DFT results

B2 RuAl was studied in PET-OMat-S (machine-learned potential), where its volume per atom equals 13.6 A^3/atom. As measured, it has a volume of 13.39 Å³/atom (diffraction).